Calculated properties

MACE-MPA-0 (machine-learned potential) run on Ga4PbSn3 (No. 121), at a pressure of 1 GPa finished: cell volume per atom = 24.0 Å³ per atom
PET-OMat-S (machine-learned potential) run on Cu3Au-type Au3Pd, ε_[001] = +1.5%, uniaxial (remark: without LO-TO splitting) finished: highest phonon wavenumber at q = 0 (without LO–TO splitting) = 158 cm⁻¹
PET-OMat-S (machine-learned potential) run on La2MgIn9 (P-3m1), +3% biaxial strain in the (0001) plane, other dimensions held finished: strain energy Es = 14.76 meV per atom, mean biaxial stress (tension positive) = 2.687 GPa
PBEsol run on LaGdB12 (Fm-3m), +1% uniaxial strain along [110] finished: cell volume per atom = 10.0 Å³ per atom
HSEsol run on CO2 (No. 180), at a pressure of 6 GPa finished: computed energy gap = 8.49 eV
revPBE run on CoCu2 (No. 164) finished: net magnetization = 0.50 μB/atom
r²SCAN run on TaNbMo2Se8, sheet finished: E_vac − EF = 5.63 eV
PET-MAD-S 1.6 (machine-learned potential) run on Ti4Ge3C (P-43m) (remark: without LO-TO splitting) finished: highest phonon wavenumber at q = 0 (without LO–TO splitting) = 590 cm⁻¹
PBE run on WMoO6 (Cmm2) finished: lattice parameter along the a axis = 10.80 Å, b-axis lattice constant = 10.83 Å, c = 3.945 Å, D_calc = 5.409 g/cc, average nearest-neighbor distance ⟨dNN⟩ = 1.784 Å, minimum first-shell distance around Mo = 1.736 Å
PET-MAD-S 1.6 (machine-learned potential) run on Al2AsN (No. 31), ε_[100] = -1%, uniaxial finished: strain energy Es = 0.618 meV per atom, σ (uniaxial, tension positive) = -1.323 GPa
r²SCAN+D3(BJ) run on HfSe2Te2Zr (No. 164), (0001) plane strained biaxially by +3% finished: N(E) within ~0.2 eV of EF = 0.183 states/eV per atom, strain energy Es = 15.64 meV per atom, mean biaxial stress (tension positive) = 3.008 GPa
PW91 run on Cu2GaInO4 (No. 10) finished: ΔHf = -1.20 eV atom⁻¹
WC run on Cl3CuNa2 (No. 164) finished: ΔHf = -1.40 eV atom⁻¹
r²SCAN run on Ag2In2SbF (P4mm), at 10 GPa finished: cell volume per atom = 19.1 Å³ per atom
r²SCAN run on ordered Sc0.5Al0.5N (No. 187), constrained to the InAlN2 lattice finished: lowest zone-center optical phonon frequency (negative if imaginary) = -299.6 cm⁻¹
GW (G0W0 from PBE) run on AlN finished: computed minimum vertical band gap = 5.495 eV; vs lab value: band gap = 6.2 eV (wurtzite, 300 K, direct)
r²SCAN run on Rb3NbO8 (I-42m), -1.5% biaxial strain in the (100) plane, other dimensions held (remark: doubtful) finished: harmonic mean of the directional hole effective masses = 4.254 m_0
PBEsol run on Si2GeSn (R3m), +0.5% uniaxial strain along [0001] finished: cell volume per atom = 24.4 Å³ per atom
PBE run on SnSi7C8 (P3m1), +1.5% uniaxial strain along [11-20] finished: strain energy Es = 3.060 meV per atom, σ (uniaxial, tension positive) = 5.849 GPa
r²SCAN+SOC run on Ag6GaSb (No. 187) finished: computed energy gap = 0.00 eV
r²SCAN run on hexagonal GeMnNi (No. 194), (0001) plane strained biaxially by -3% finished: net magnetization = 1.21 μB/atom
PBEsol run on Hf2O8TiV (No. 8), (001) plane strained biaxially by +3.6% finished: net magnetization = 0.08 μB/atom
GW (G0W0 from PBE) run on Na3SI (R3), on the lattice of Ag3SI finished: computed minimum vertical band gap = 4.718 eV
BLYP run on Al8Mn4Zr (No. 139) finished: ΔHf = -0.36 eV atom⁻¹
PBEsol run on ordered W0.75Mo0.25O3 (No. 99), +1.5% biaxial strain in (001), no Poisson relaxation (remark: doubtful) finished: strain energy Es = 9.620 meV per atom
vdW-DF run on scrutinyite-type O2Sn finished: cell volume per atom = 13.0 Å³ per atom; vs lab value: O2Sn (P42/mnm): volume = 11.92 Å³/atom (diffraction)
PBE+U run on AgCoF4Li (No. 3) finished: computed Eg sampled on the k-grid (possibly larger than the full-zone gap, set to 0 when less than 0.1 eV) = 2.01 eV
PET-MAD-S 1.6 (machine-learned potential) run on NiAs-type MoN finished: cell volume per atom = 10.0 Å³ per atom; vs lab value: MoN (P63mc): volume = 10.01 Å³/atom (diffraction)
PBE+D3(BJ) run on TeZn (No. 181) finished: cell volume per atom = 25.6 Å³ per atom; vs lab value: TeZn (F-43m): volume = 28.22 Å³/atom (diffraction)
r²SCAN+rVV10 run on SSeSn (No. 12) finished: computed minimum vertical band gap = 1.392 eV
PET-OMat-S (machine-learned potential) run on CeYCo6B4 (P6/mmm), -3% biaxial strain in the (0001) plane finished: cell volume per atom = 10.6 Å³ per atom
RPBE run on PbCdSeTe (R3m), -1% biaxial strain in the (0001) plane finished: cell volume per atom = 30.1 Å³ per atom